formula & space group & case & theory & remark & result & experimental value \\
\hline
WOs2Al & Fm-3m & lead incorporated on the aluminum sublattice, 1 out of 8 & GGA-PBE & doubtful & electronic DOS in a window of about ±0.4 eV centered on the Fermi energy 0.652 states/eV per atom & - \\
ordered Cd0.5Hg0.5Te & R3m & (11-20) slab, thickness t = 6.9 Å & GGA-PBEsol & - & E_vac − E_VBM 5.06 eV & - \\
MoSeTe & P-6m2 & neutral Se-on-Te antisite, 24-atom cell & RPBE & - & calculated widest band gap in the vicinity of the Fermi level 0.577 eV; calculated ε(lowest unoccupied) − ε(highest occupied) 0.577 eV & - \\
rutile ZnF2 & P42/mnm & (001) surface, 6.3 Å film & GGA-PBEsol & - & E_vac − E_VBM 8.05 eV & - \\
TaTi3Si4 & Pmmm & neutral hydrogen interstitial, pure-element reservoirs, 32-atom supercell & r²SCAN & doubtful: it includes the strain energy of another functional's geometry & formation energy E_f 0.85 eV & - \\
BaSrF2I2 & - & 2D slab & MACE-MPA-0 (machine-learned potential) & doubtful: the cell and its end members may not have kept one structure & mixing enthalpy ΔH_mix with respect to SrFI and BaFI in the same 2D structure 8.206 meV per atom & - \\
CoNiSi & Pmn2_1 & (100) slab, thickness t = 3.7 Å & GGA-PBE & - & electron work function 4.70 eV & - \\
Ga3As2Sb & Imm2 & (010) slab, thickness t = 12.5 Å & GGA-PBE & - & E_vac − E_VBM 4.59 eV & - \\
Na2SeO4 & Fddd & - & MACE-MPA-0 (machine-learned potential) & - & volume 14.7 A^3/atom & volume = 13.94 Å³/atom (diffraction) \\
MgC2 & I4/mmm & - & PET-OMAD-S (machine-learned potential) & - & volume 12.0 A^3/atom & - \\
ScHgGaO4 & R3m & (11-20) slab, thickness t = 8.3 Å & SevenNet-0 (machine-learned potential) & - & γ_surf 0.55 J/m^2 & - \\
Cu3AsSe4 & I-42m & zinc incorporated on the copper sublattice (site 2 of 2), x_Zn = 16.7% & PBE+D3 & - & electronic DOS in a window of about ±0.4 eV centered on the Fermi energy 0.408 states/eV per atom & - \\
Ga3P2Sb & Imm2 & (010) slab, thickness t = 12.2 Å & RPBE & - & γ_surf 0.64 J/m^2 & - \\
ordered Cd0.5Zn0.5Cl2 & C2/m & 2D slab, 3-layer & RPBE+D3 & - & E_vac − E_VBM 7.74 eV & - \\
TaNbC & P3m1 & neutral tantalum-on-niobium antisite, 27 atoms/cell & r²SCAN & - & electronic DOS in a window of about ±0.4 eV centered on the Fermi energy 0.282 states/eV per atom & - \\
Sn3Si2GeC6 & Cm & - & PET-OMAD-S (machine-learned potential) & - & modulus of rigidity (Hill average) 103.2 GPa; Young's modulus (Voigt–Reuss–Hill average) 254.1 GPa; highest Gamma-point phonon wavenumber of the calculated cell 772.5 1/cm; SnSiC2–SnGeC2 mixing energy (R3m endmembers as reference) -1.828 meV per atom & - \\